Simulation summary

evGW@r2SCAN gives ZnTlAlSe₃Te (P1) ((001) plane strained biaxially by -1.5%, remaining dimensions unchanged) a calculated smallest direct gap of 1.542 eV.
DD-r2SCANH predicts that SbSeCl (P2₁/m) (cell parameters taken from AsSeCl) has a calculated smallest direct gap of 1.432 eV.
As measured, unstrained Cu2O (Pn-3m) has a band gap of 2.17 eV (300 K, direct). HSE12s predicts that Cu₂O (cuprous oxide) (Pn3̄m) ([111] axis strained uniaxially by +2.25%) has a calculated smallest direct gap of 2.251 eV.
SOGGA gives Sr₂NH (strontium nitride hydride) (R3m) (cell parameters taken from Ba₂NH) a calculated smallest direct gap of 1.928 eV.
Experiment gives MgZn2O3 (alloy, P63mc) a band gap of 3.99 eV (film, optical transmission). MGGAC predicts that MgZn₂O₃ (P6₃mc) has a calculated smallest direct gap of 2.002 eV.
HSEsol predicts that Cu₂YGaSe₄ (I4̄2m) (cell parameters taken from Cu₂InGaSe₄) has a calculated smallest direct gap of 2.219 eV.
Experimentally, unstrained ZnSe (cubic, F-43m) has a band gap of 2.67 eV (300 K). vdW-DF-C09 predicts that cubic zinc selenide (shear strain of +2.25% between the [110] and [001] directions) has a calculated smallest direct gap of 1.229 eV.
HSE06 gives Zn₂CdHgS₃Se (Pm) (ε_biax = -2.4% in the (001) plane) a calculated smallest direct gap of 1.516 eV, an energy relative to the unstrained structure of 8.520 meV/atom and a direction-averaged in-plane stress σ_ip (positive for tension) of -2.441 GPa.
TASK predicts that AlSeCl7 (P1) (at 8 GPa) has a calculated smallest direct gap of 3.598 eV.
HSE06 gives Rb₂OsO₂F₄ (C2/m) (shear strain of +0.75% between the [010] and [100] directions) a calculated smallest direct gap of 3.181 eV.
PBEsol gives MgZn2Se3 (I-4m2) (-1% biaxial strain in the (001) plane) a calculated smallest direct gap of 1.577 eV.
HSE06 gives K3TeO4Cl (P-43m) a calculated smallest direct gap of 5.093 eV.